Calculated properties

compound & symmetry & method & remark & average volume per atom [Å3/atom] & experiment \\
\hline
monoclinic MoWSb$_{3}$ & Cm & PBEsol & - & 20.7 & - \\
tetragonal Zr$_{2}$PdBi$_{3}$ & P-4m2 & r2SCAN & - & 24.3 & - \\
hexagonal Mn (elemental manganese) & P6$_{3}$/mmc & PBEsol & - & 10.3 & Mn (I-43m): volume 12.21 Å³/atom (298 K, diffraction) \\
Fe2Co5Si & Pbam & PET-OMat-S (machine-learned potential) & - & 11.0 & - \\
triclinic Au$_{4}$As$_{4}$Se$_{3}$S & P1 & r²SCAN+D3(BJ) & - & 22.9 & - \\
trigonal Mg$_{2}$Ti$_{4}$CN & P-3m1 & PET-MAD-S 1.6 (machine-learned potential) & - & 14.8 & - \\
TaCo5Al4 & P4/mmm & PBEsol & - & 11.8 & - \\
rhombohedral PbZrO$_{3}$ (lead zirconium oxide) & R-3 & PBEsol & doubtful: it relaxed to a cell whose proportions differ from the given one's by over 8% & 16.1 & PbZrO3 (Pbam): volume 14.25 Å³/atom (300 K, diffraction) \\